First-principles data

Within HSE06@PBE, ordered InP0.75As0.25 (Amm2) (uniaxially strained by -1% along [001]) is found to have a calculated band gap of 1.02 eV.
Within PBE0, ordered BaZr0.5Ti0.5O3 (P4/mmm) (uniaxially strained by +3% along [110]) is found to have a calculated band gap of 3.90 eV. In experiments on unstrained BaZr0.5Ti0.5O3 (alloy, Pm-3m), the band gap is 3.3 eV (diffuse reflectance).
A sheet of SiPH6F was studied in r2SCAN, where its calculated band gap equals 5.40 eV.
Li3SbS4 (I-43m) was studied in rSCAN, where its calculated band gap equals 2.34 eV.
ordered In1.5Ga0.5O3 (R3) ((0001) biaxial strain, ε = +0.75%) was studied in HSE06@PBE, where its calculated band gap equals 2.88 eV.
Within PBEsol+SOC, Ge5C (I-4m2) is found to have a calculated band gap of 0.00 eV.
Within PBE+D3(BJ), Hf3S4Se2 (P-3m1) (P-3m1 atomic arrangement with 17% mixed pairs) (remark: doubtful: the gap is so narrow that the bands may be crossed or inverted) is found to have a calculated band gap of 0.08 eV.
Within HSE06, MoSeTe (P-6m2) is found to have a calculated band gap of 1.01 eV.
Within PBE0, MgAu2SiS4 (Pmn21) is found to have a calculated band gap of 3.49 eV.
ordered In0.25Ga0.25Al0.5P (P3m1) was studied in PBEsol, where its calculated band gap equals 1.07 eV.
Ti2VCN2 (P-3m1) (uniaxially strained by +0.8% along [0001]) was studied in PBE (remark: doubtful), where its calculated band gap equals 0.00 eV.
Within r2SCAN, BaSrRuTiO6 (F-43m) is found to have a calculated band gap of 0.00 eV.
Within PBEsol+SOC, alpha-LiH2N (I-4) is found to have a calculated band gap of 3.26 eV.
Mo2Al (I4/mmm) (at the lattice parameters of Cr2Al) was studied in LAK, where its calculated band gap equals 0.00 eV.
Mn2Sb2O5 (P-3m1) was studied in LDA, where its calculated band gap equals 0.00 eV.
wurtzite GaAs was studied in GW (G₀W₀@PBE), where its calculated band gap equals 0.97 eV. As measured, GaAs (phase not stated) has a band gap of 1.42 eV (approximate, undoped).
Within PBEsol, GaBP2 (P-4m2) (-3% biaxial strain in the (001) plane, other dimensions held) is found to have a calculated band gap of 0.00 eV.
Within PBE0, ordered Mg0.5Zn0.5Se0.75Te0.25 (P3m1) is found to have a calculated band gap of 2.32 eV.
ScAl3O6 (Cm) (+3.6% biaxial strain in the (100) plane) was studied in PBE0, where its calculated band gap equals 6.64 eV.
GaAlO3 (R-3) was studied in r2SCAN, where its calculated band gap equals 4.87 eV. Measurements on GaAlO3 (alloy, R-3c) find a band gap of 6.45 eV (film, XPS energy-loss onset).
B1 PbS was studied in PBEsol, where its calculated band gap equals 0.20 eV. Measurements on PbS (Fm-3m) find a band gap of 0.42 eV (300 K).
GaN5O14 (I-4) ((001) biaxial strain, ε = +3%) was studied in HSE06@PBE, where its calculated band gap equals 3.80 eV.
In7GaGeSe7 (P3m1) was studied in HSE06, where its calculated band gap equals 0.00 eV.
Within TPSS, NiSi (Pmmn) (uniaxially strained by -0.75% along [100]) is found to have a calculated band gap of 0.00 eV. Measurements on unstrained NiSi (Pnma) find a band gap of 0 eV (metallic, no gap).